First-principles data

GGA-PBEsol predicts that tetragonal Zr₂MnPt₉ [P4/mmm, #123] has a volume of 15.5 Å³/atom.
r²SCAN predicts that rhombohedral HgMg₃Se₂Te₂ [R3m, #160] has a volume of 30.4 Å³/atom.
PET-OMat-S (machine-learned potential) gives orthorhombic Sc₃PtGaAl₂SnGe [Ima2, #46] a volume of 19.0 Å³/atom.
PET-OMat-S+D3(BJ) (machine-learned potential) predicts that C6H3Cl3 [C2/c] has a volume of 14.5 Å³/atom.
PET-OMat-S (machine-learned potential) predicts that zeta′-Au₅Sn has a volume of 18.9 Å³/atom. In experiments on it, the volume is 17.88 Å³/atom (diffraction).
r²SCAN gives hexagonal CoNi₂InSb [P6̄m2, #187] (+1.5% strain applied along the [11̄00] axis) a volume of 15.4 Å³/atom.
MACE-MPA-0 (machine-learned potential) predicts that rhombohedral Cu₂STe [R3m, #160] (at a pressure of 4.5 GPa) has a volume of 20.0 Å³/atom.
DFT-LDA gives theta-Al₂Cu [I4/mcm, #140] a volume of 14.0 Å³/atom. In experiments on Al2Cu (I4/mcm), the volume is 14.96 Å³/atom (diffraction).
GGA-PBEsol predicts that hexagonal ZrS [P6₃mc, #186] has a volume of 20.9 Å³/atom. Measurements on ZrS (P4/nmm) find a volume of 19.88 Å³/atom (diffraction).
PET-OMat-S (machine-learned potential) gives rhombohedral Sr₂Cu₂Al [R3̄m, #166] ((0001) plane strained biaxially by -2.4%) a volume of 28.1 Å³/atom.
r²SCAN gives cubic TaRhNi₄ [F4̄3m, #216] a volume of 11.9 Å³/atom.
MS2 gives hexagonal LaGa₂ [P6/mmm, #191] a volume of 23.4 Å³/atom. Measurements on LaGa2 (P6/mmm) find a volume of 23.71 Å³/atom (diffraction).
MACE-MPA-0 (machine-learned potential) gives tetragonal Hf₂Ge [I4/mcm, #140] (+1.5% strain applied along the [001] axis) a volume of 19.5 Å³/atom.
optB88-vdW gives monoclinic Cd₅HgO₆ [C2/m, #12] a volume of 13.5 Å³/atom.
r2SCAN+rVV10 gives monoclinic C₅H₄F₂OS₂ [C2/c, #15] a volume of 12.5 Å³/atom.
PET-OMAD-S (machine-learned potential) predicts that Cd2Zn5Te7 [R3m] (+1% biaxial strain in the (0001) plane) has a volume of 30.1 Å³/atom.
PET-OMat-S+D3(BJ) (machine-learned potential) gives C4H10Se [P1] a volume of 9.5 Å³/atom.
GGA-PBEsol gives Fe2Sn [P63/mmc] a volume of 14.0 Å³/atom. Experimentally, it has a volume of 13.45 Å³/atom (diffraction).
HSEsol predicts that tetragonal Bi₂O₂Te [I4/mmm, #139] has a volume of 19.5 Å³/atom.
HSE predicts that hexagonal TiO [P6̄2m, #189] ((0001) plane strained biaxially by +1.5%) has a volume of 10.3 Å³/atom. In the lab, unstrained TiO (Fm-3m) shows a volume of 9.11 Å³/atom (diffraction).
r²SCAN gives orthorhombic SbGa₂NAs₂ [Imm2, #44] a volume of 20.8 Å³/atom.
rVV10 predicts that trigonal VSn₂PtSe₈ [P3m1, #156] (-1.6% strain applied along the [0001] axis) has a volume of 24.0 Å³/atom.
GGA-PBEsol gives tetragonal InGa₆P₇ [I4̄m2, #119] ((110) plane strained biaxially by +1%) a volume of 21.0 Å³/atom.
SevenNet-0 (machine-learned potential) gives rhombohedral Rb₄AgH₅ [R3̄m, #166] a volume of 23.2 Å³/atom.
HSE gives K2MgCl2I2 [I4/mmm] (at 1.5 GPa) a volume of 30.4 Å³/atom.
MACE-MPA-0 (machine-learned potential) gives monoclinic Ni₆PtPd [Cm, #8] a volume of 12.2 Å³/atom.
PET-MAD-S 1.6 (machine-learned potential) gives Sn2Ge3Se5 [Immm] (-1.5% biaxial strain in the (001) plane) a volume of 24.0 Å³/atom.
HSE gives Mg3Al2S6 [R3] a volume of 23.0 Å³/atom.
r²SCAN predicts that Cu4PdSn [C2] has a volume of 13.7 Å³/atom.
rVV10 gives triclinic CH₃N₃O₂S [P1̄, #2] a volume of 11.2 Å³/atom. Experiment gives it a volume of 11.45 Å³/atom (120 K, diffraction).
GGA-PBEsol gives Sc2SiS [R-3m] a volume of 18.4 Å³/atom.
GGA-PBEsol predicts that cubic SnO₂ [Fd3̄m, #227] (-1.2% strain applied along the [110] axis) has a volume of 14.9 Å³/atom. When unstrained SnO2 (P42/mnm) is measured, the volume is 11.92 Å³/atom (diffraction).